C10H6Te2 (P-1) / DSH / calculated bandgap energy 3.70 eV
Li3TaNb2Co3Al3 (Imm2), Imm2-ordered, unlike-pair fraction 100% / DFT (LDA) / calculated bandgap energy 0.59 eV
SnSiGeO6 (P1), (010)-plane biaxial strain: +2.4%, cell clamped out of plane / HSE06@PBE / calculated bandgap energy 4.83 eV
Fe2Pt2Ni3 (Cmmm), +1% uniaxial strain along [100] / DFT (r2SCAN) / calculated bandgap energy 0.00 eV
SbAsSe (P4/nmm) / PBEsol+SOC / calculated bandgap energy 0.00 eV
In2Al4As3Bi3 (P3m1), lattice fixed to that of In2Al4As3Sb3 / DFT (r2SCAN) / calculated bandgap energy 0.00 eV
CaZnCdSeO6 (R3) / LMBJ (remark: doubtful: the cells may differ in a second way, such as a distortion that only some of them made, so their differences needn't come from the stated change) / calculated bandgap energy 3.99 eV
CuGePSe (R3m), +0.75% biaxial strain in the (10-10) plane / DFT (r2SCAN) / calculated bandgap energy 0.00 eV
NaMoGa2F6 (Fm-3m) / sX-LDA / calculated bandgap energy 2.56 eV
Mn5B2 (C2/c), +2% uniaxial strain along [010] / HSE12s / calculated bandgap energy 0.00 eV
CrRh3 (Pm-3m), -1% (001) biaxial strain / PBEsol+DMFT / calculated bandgap energy 0.00 eV
SnBi2Se2Te2 (I-4m2) / DFT-PBEsol / calculated bandgap energy 0.00 eV
Pb3Sb2O8 (C2/m) / LAK / calculated bandgap energy 2.60 eV
RbSrSb (P63/mmc), lattice fixed to that of KSrSb / HSE12 / calculated bandgap energy 1.29 eV
NiZn13 (C2/m) / hybrid DFT (HSE06) / calculated bandgap energy 0.00 eV
CoCr2SnO6 (R3) / hybrid DFT (HSE06) / calculated bandgap energy 3.78 eV
beta′-molybdenum trioxide, 4.5 GPa / hybrid DFT (HSE06) / calculated bandgap energy 3.11 eV; vs measured: MoO3 (Pnma): band gap = 3.1 eV (n-type)
ordered Hf0.5Ti2.5Sn2 (P4/m), -0.75% (001) biaxial strain / revTPSS / calculated bandgap energy 0.00 eV
AgCuAl2S4 (I-42m), 20 GPa / LAK / calculated bandgap energy 2.46 eV
CsKInBi (R3m), 1 GPa / DFT (LDA) / calculated bandgap energy 0.41 eV
Au4B (R-3m) / DFT-PBEsol / calculated bandgap energy 0.00 eV
β-CuCNS (R3m) / hybrid DFT (HSE06) / calculated bandgap energy 3.54 eV; vs measured: band gap = 3.6 eV (beta, hexagonal (rhombohedral), powder, UV-visible absorption)
CdH12TeO9 (R3), at 3 GPa / DSH / calculated bandgap energy 7.78 eV
WTi2O6 (C2) / hybrid DFT (HSE06) / calculated bandgap energy 0.00 eV
MgGeN2 (magnesium germanium nitride) (Cm) / evGW0@r2SCAN / calculated bandgap energy 3.28 eV; vs measured: MgGeN2 (Pna21): band gap = 4.28 eV (film, optical transmittance)
TiZr6Bi (P-3) / HSEsol / calculated bandgap energy 0.00 eV
MoOF4 (molybdenum oxytetrafluoride) (C2/c) / hybrid DFT (HSE06) / calculated bandgap energy 5.58 eV
In6GaP2Sb5 (R3m), 3 GPa / hybrid DFT (HSE06) / calculated bandgap energy 0.00 eV
kyanite (Al2SiO5), -3.6% (100) biaxial strain / hybrid DFT (HSE06) / calculated bandgap energy 8.15 eV; vs measured: unstrained Al2SiO5 (kyanite, P-1): band gap = 9.4 eV (300 K, normal-incidence specular reflectance)
SrSnS3 (Pm-3m) / HSE12s / calculated bandgap energy 0.00 eV
CaGa4O7 (C2/c), ε_[010] = +1%, uniaxial / hybrid DFT (HSE06) / calculated bandgap energy 4.40 eV
Ti3Ru2Cu (I4/mmm), I4/mmm-ordered, unlike-pair fraction 56% / MVS / calculated bandgap energy 0.00 eV